We ran DFT-LDA on LiVF6 (Fm-3m) and found that its volume is 12.6 Å³/atom.
We ran PET-OMat-S (machine-learned potential) on cubic CoIr7 (#225) and found that its shear modulus (Hill average) is 190.7 GPa, its Young's modulus (Hill average) is 470.0 GPa, its elastic constant C11 is 486.6 GPa, its elastic constant C12 is 196.0 GPa, its elastic constant C44 is 228.7 GPa and its Poisson's ratio (Hill average) is 0.233.
When hexagonal W2N (ditungsten nitride) (#194) is calculated with MS2, the density of states within about 0.2 eV of the Fermi level is 0.605 states/eV per atom.
When BaVNiP2 (I-4m2) (-0.8% biaxial strain in the (110) plane) is calculated with vdW-DF-cx, the calculated band gap is 0.00 eV.
We ran MACE-MPA-0 (machine-learned potential) on rock salt indium(III) nitride and found that its volume is 12.9 Å³/atom. Experimentally, InN (P63mc) has a volume of 15.39 Å³/atom (diffraction).
When HfZrPd2Cu2Al2 (P-4m2) is calculated with GGA-PBEsol, the density of states within about 0.2 eV of the Fermi level is 0.411 states/eV per atom, the shear modulus (Hill average) is 36.96 GPa, the Young's modulus (Hill average) is 102.8 GPa, the elastic constant C11 is 218.6 GPa, the elastic constant C12 is 107.6 GPa and the elastic constant C13 is 143.9 GPa.
We ran r2SCAN+D3(BJ) on tetragonal Sr2GeSiN4 (#82) (lattice parameters set to Ca2GeSiN4 values) and found that its lowest optical phonon at the zone centre (negative if imaginary) is 156.1 cm⁻¹, its mean electronic relative permittivity is 4.915, its long-wavelength refractive index (mean over directions) is 2.217 and its birefringence (extraordinary less ordinary index) is -0.092.
When Ti2MoPd (Fm-3m) is calculated with PET-OMat-S (machine-learned potential), the energy of formation is -0.38 eV/atom.